Compound & Space group & Case & experiment & Theory & Remark & Result \\
\hline
wolframite InO$_4$Ta & P2/c, #13 & biaxial ε$_∥$ = +0.5%, (001) plane & unstrained InO4Ta (P2/c): volume 11.98 Å³/atom (diffraction) & PET-OMat-S (machine-learned potential) & - & volume 12.6 Å³/atom \\
tetragonal O$_2$Zr & - & pressure: 10 GPa & O2Zr (tetragonal, P42/nmc) at ambient pressure: band gap 5.8 eV & DD-RSH-CAM & - & theoretical band gap E$_g$ 6.67 eV \\
Al$_2$CO & P-4m2, #115 & - & - & r²SCAN+rVV10 & - & orientationally averaged effective hole mass (harmonic average) 0.695 m₀ \\
AgAuS$_4$Y$_2$ & Pm, #6 & - & - & vdW-DF-cx & doubtful: it includes the strain energy of another functional's geometry & formation enthalpy -1.37 eV atom⁻¹ \\
V4ZnGeC2 & P-6m2 & - & - & HSE06 & doubtful: it includes the strain energy of another functional's geometry & formation enthalpy -0.52 eV atom⁻¹ \\
NbAg4 & I4/m & -3% biaxial strain in the (001) plane & - & r2SCAN & - & density of states within about 0.2 eV of the Fermi energy 0.755 states/eV per atom; E$_{strain}$ 11.90 meV atom⁻¹; avg. in-plane stress (+ = tension) -4.460 GPa \\
MoTa & C2/m, #12 & - & - & MACE-MPA-0 (machine-learned potential) & - & volume 16.8 Å³/atom \\
α-B & R-3m & -0.75% uniaxial strain along [11-20] & unstrained B (β, R-3m): thermal conductivity 27.6 W/(m K) (300 K), thermal conductivity 0.27 W/(cm K) (single crystal, 290 K, averaged over crystal directions) & r2SCAN & - & wavenumber of the lowest-lying optical phonon at the Brillouin zone centre (negative if imaginary) 488.0 1/cm; average lattice thermal conductivity at 300 K 120.5 W/(m·K); lattice thermal conductivity perpendicular to the c axis at 300 K 92.85 W/(m·K); c-axis κ$_{lat}$ at 300 K 175.9 W/(m·K); orientation-averaged phonon thermal conductivity at 300 K for isotopically pure material 140.5 W/(m·K) \\
Cd$_3$HgS$_6$Zn$_2$ & P3m1, #156 & - & - & r2SCAN & - & formation enthalpy -0.75 eV atom⁻¹ \\
As$_2$BaNiZn & I-4m2, #119 & - & - & PBEsol & - & formation enthalpy -0.61 eV atom⁻¹ \\
CoIrMoW & Pmmm, #47 & constrained to the WMoIrPt lattice & - & PBEsol & without LO-TO splitting & highest Γ-point phonon frequency 193 1/cm \\
CdScSe$_2$ & R-3m, #166 & - & - & SCAN & - & formation enthalpy -1.17 eV atom⁻¹ \\
InSbCl6 & P312 & - & - & HSE06+D3 & without LO-TO splitting & highest Γ-point phonon frequency 267 1/cm \\
MoIr4Al3 & P4/mmm & - & - & HSE06 & - & bulk modulus K 265 GPa \\
SZn & P3m1, #156 & shear strain of +1.8% between the [0001] and [1-100] directions & unstrained SZn (β (cubic)): band gap 3.6 eV (direct) & r2SCAN & - & theoretical band gap E$_g$ 2.71 eV \\
Ba2Pt3Ga & Pmm2 & - & - & BEEF-vdW & - & volume 27.2 Å³/atom \\
In$_2$Na$_2$Se$_3$Te & C2, #5 & - & - & HSE06 & - & highest Γ-point phonon frequency of the simulation cell 210.0 1/cm \\
AlAsGaIn$_2$Sb$_3$ & P1, #1 & biaxial ε$_∥$ = -2%, (001) plane & - & PBEsol & without LO-TO splitting & highest Γ-point phonon frequency 336 1/cm \\
orthorhombic BeN$_2$Si & Pna2$_1$, #33 & biaxial ε$_∥$ = +1.6%, (001) plane & - & r2SCAN & - & total (electronic + ionic) dielectric constant 8.7 \\
Co$_4$NiPt$_3$ & C222, #21 & - & - & r²SCAN+rVV10 & - & theoretical band gap E$_g$ 0.00 eV \\
Cu$_3$Ni & Pm-3m, #221 & constrained to the NiPt$_3$ lattice & - & PBEsol & - & wavenumber of the lowest-lying optical phonon at the Brillouin zone centre (negative if imaginary) 104.4 1/cm \\
B$_4$In$_2$P$_3$Sb$_3$ & P3m1, #156 & - & - & PBEsol & - & volume 19.1 Å³/atom \\
LiMoNaSe$_4$ & I-4, #82 & - & - & r²SCAN+rVV10 & - & theoretical lowest direct band-gap energy E$_{dir}$ 1.625 eV \\
HfPtNiCu & Pmmm & - & - & r2SCAN & - & volume 14.4 Å³/atom \\